In experiments on Li5GaSe4 (monoclinic Li5GaS4-type, P21/m), the band gap is 3.2 eV (powder, diffuse reflectance spectroscopy). With HSEsol, we obtain for Li₅GaSe₄ [I-42m] a calculated direct band gap of 3.14 eV, a density ρ of 3.53 g/cm³ and a decomposition energy (negative if stable) of 86 meV/atom. Calculations on BaZrB₂O₆ [C2] with HSE06 yield a calculated direct band gap of 4.64 eV. With HSE06, we obtain for Rb₂BaAs₂ [P6₃/mmc] a calculated direct band gap of 0.55 eV and a density ρ of 3.66 g/cm³. As measured, K2TiF6 (P-3m1) has a density of 3.012 g/cm³ (trigonal). With PBE0, we obtain for K₂TiF₆ [P-3m1] a calculated direct band gap of 8.05 eV, a density ρ of 2.93 g/cm³ and a decomposition energy (negative if stable) of 10 meV/atom. Calculations on Pb₂MnWO₆ [Fm-3m] with r2SCAN+U yield a calculated direct band gap of 1.69 eV. Calculations on AgCdBS3 [C2221] with r2SCANh yield a calculated direct band gap of 2.87 eV and a density ρ of 4.79 g/cm³. Calculations on La₂MgTiO₆ [P2₁/c] with HSE06 yield a calculated direct band gap of 4.94 eV. Calculations on GdZn₃P₃ [P6₃/mmc] with r2SCAN+rVV10 yield a calculated direct band gap of 0.44 eV. With HSE06, we obtain for UOI₄ [I4/m] a calculated direct band gap of 1.52 eV. With HSEsol, we obtain for BaCu2ThTe4 [C2/m] a calculated direct band gap of 1.20 eV, a density ρ of 6.79 g/cm³ and a decomposition energy (negative if stable) of -1 meV/atom. Measurements on NaCuZrS3 (Cmcm) find a band gap of 1.4 eV (powder, diffuse reflectance). Calculations on NaCuZrS3 [Cmcm] with HSE06 yield a calculated direct band gap of 1.50 eV, a density ρ of 3.85 g/cm³ and a decomposition energy (negative if stable) of -12 meV/atom. With HSE06, we obtain for LiBeN [P21/c] a calculated direct band gap of 4.15 eV.